{"formula": "CrMnAs2", "sg": "P-3m1", "xc": "SevenNet-l3i5 (machine-learned potential)", "remark": "without LO-TO splitting", "maximum zone-center phonon frequency (no LO-TO splitting) [cm^-1]": 219}
{"formula": "W3GeSi5", "sg": "Fmm2", "case": "-3% uniaxial strain along [001]", "xc": "PBE+SOC", "calculated band gap [eV]": 0.00}
{"formula": "ScHf5", "sg": "P-62m", "xc": "r²SCAN", "unit-cell edge length a [Å]": 5.562, "c [Å]": 5.029, "density ρ [g/cc]": 11.55, "average nearest-neighbor distance ⟨dNN⟩ [Å]": 3.119}
{"formula": "InAlB2As4", "sg": "R3m", "xc": "vdW-DF-cx", "density of states within about 0.2 eV of the Fermi energy [states/eV per atom]": 0.073}
{"formula": "IrPtSi2", "sg": "Pmn21", "case": "+1% uniaxial strain along [100]", "xc": "GGA-PBE", "calculated band gap [eV]": 0.00}
{"formula": "YBiV2O8", "sg": "I-4m2", "case": "+3% biaxial strain in the (110) plane", "xc": "GGA-PBEsol", "cell volume per atom [Å3/atom]": 13.9}
{"formula": "MgZnAl4O8", "sg": "Cm", "case": "+1.5% biaxial strain in the (001) plane", "xc": "rigid-ion Morse (force field)", "E_strained − E_unstrained [meV atom⁻¹]": 2.572, "⟨σ∥⟩ (tension positive) [GPa]": 2.871}
{"formula": "HfSn2SiO8", "sg": "Cmm2", "case": "-2.25% uniaxial strain along [010], other dimensions held", "xc": "LDA", "harmonic average of the effective mass of holes over crystal directions [m0]": 1.650}
{"formula": "LaHgGa", "sg": "P-6m2", "xc": "GGA-PBE", "remark": "doubtful: it includes the strain energy of another functional's geometry", "ΔHf [eV per atom]": -0.53}
{"formula": "Bi-II", "xc": "r²SCAN", "cell volume per atom [Å3/atom]": 33.7, "measured": "Bi (R-3m): volume = 35.38 Å³/atom (diffraction)"}
{"formula": "LaTaO4", "sg": "Cmc21", "xc": "SevenNet-0 (machine-learned potential)", "cell volume per atom [Å3/atom]": 14.1, "measured": "volume = 13.70 Å³/atom (diffraction)"}
{"formula": "Si2N2O", "sg": "Cmc21", "case": "+3% biaxial strain in the (100) plane, other dimensions held", "xc": "GGA-PBEsol", "remark": "without LO-TO splitting", "maximum zone-center phonon frequency (no LO-TO splitting) [cm^-1]": 1039}
{"formula": "CoNi3Si8", "sg": "Pmmm", "case": "+2.4% uniaxial strain along [001]", "xc": "GGA-PBEsol", "unit-cell edge length a [Å]": 3.791, "length of lattice vector b [Å]": 5.268, "c [Å]": 7.766, "density ρ [g/cc]": 4.922, "average nearest-neighbor distance ⟨dNN⟩ [Å]": 2.313, "min. Ni–1NN distance [Å]": 2.313}
{"formula": "NbS2", "case": "sheet, on the lattice of NbSe2", "xc": "r²SCAN", "density of states within about 0.2 eV of the Fermi energy [states/eV per atom]": 1.021}
{"formula": "MnAlF5", "sg": "Cmcm", "case": "spins alternating (001) planes", "xc": "optB86b-vdW+U", "largest local magnetic moment (spin contribution) [μ_B]": 4.705, "measured": "MnAlF5 (phase not stated): ordered moment = 4.05 μB (for Mn, 1.2 K)"}
{"formula": "Ca2In2O5", "sg": "Ima2", "xc": "HSE06@PBE", "calculated Eg (direct) [eV]": 2.243}